Computed values

Calculations on WMn2Si [Cmmm] with HSEsol yield a theoretical band gap of 0.0 eV.

Calculations on SrAu6Ge [R-3m] with MS1 yield a theoretical band gap of 0.0 eV.

With DFT-LDA, we obtain for BeCu2SiSe4 [Amm2] a theoretical band gap of 0.0 eV.

With HISS, we obtain for TiNb2Ru3 (10-10) [P-3m1] (11.4 Å film) a theoretical band gap of 0.0 eV.

Calculations on AgSnCl3 [R-3] with GGA-PBEsol yield a theoretical band gap of 2.3 eV.

With HSE06 hybrid DFT, we obtain for MnCo4Ga5 [P4/mmm] a theoretical band gap of 0.0 eV.

With GGA-PBEsol, we obtain for Pd5Se4 [P2_1/c] a theoretical band gap of 0.0 eV.

Calculations on ordered PbSe0.4Te0.6 (11-20) [R-3m] (4.5 Å film) with HSE06 hybrid DFT yield a theoretical band gap of 1.8 eV.

Calculations on the (001) surface of Au5Zn2 [C2/c] (7.3 Å film) with HSE12 yield a theoretical band gap of 0.0 eV.

Calculations on Pt2Au3Ag2 [C2/m] with HSE03 yield a theoretical band gap of 0.0 eV.

Calculations on BaGaAlSe4 [P4/nbm] with PBEsol+D3 yield a theoretical band gap of 1.9 eV.

Calculations on ordered In0.4Ga0.6As0.4Sb0.6 [Imm2] with TASK yield a theoretical band gap of 0.3 eV.

With HSEsol, we obtain for Nb2Mo3 (11-20) [R-3m] (9.0 Å film) a theoretical band gap of 0.0 eV.

With HSE06 hybrid DFT, we obtain for BaSrIrGa (11-20) [R3m] (6.5 Å film) a theoretical band gap of 0.0 eV.

Calculations on the (100) surface of Ca6GaAl [I4/mmm] (5.2 Å film) with HSE06 hybrid DFT yield a theoretical band gap of 0.0 eV.

With DFT-LDA, we obtain for K2MgGeS4 [I-42m] a theoretical band gap of 2.8 eV.

In experiments on bulk Pb0.8Sn0.2S (alloy, Pnma), the band gap is 1.22 eV (295 K, diffuse reflectance). With N12-SX, we obtain for the (010) surface of Pb4SnS5 [C2/m] (4.1 Å film) a theoretical band gap of 2.3 eV.

With HISS, we obtain for HfTi2VSe8 [P2/m] a theoretical band gap of 0.0 eV.

Calculations on Ta4Nb3 (0001) [R-3m] (13.2 Å film) with HSE06 hybrid DFT yield a theoretical band gap of 0.0 eV.

Calculations on AgCuAl3 [P-3m1] with HSE06 hybrid DFT yield a theoretical band gap of 0.0 eV.

Calculations on ZrSbSe (1 0 0) [Immm] (9.4 Å film) with DFT-LDA yield a theoretical band gap of 0.0 eV.

With HSE06 hybrid DFT, we obtain for Sr3Pb5O8 [Cm] a theoretical band gap of 2.4 eV.

Measurements on Cr2AlC (P63/mmc) find a band gap of 0 eV (a metal, no gap). With HISS, we obtain for Cr2AlC [R3m] a theoretical band gap of 0.0 eV.

Calculations on Li2BaAs2 (1 0 0) [I4/mmm] (11.2 Å film) with HSE03 yield a theoretical band gap of 0.6 eV.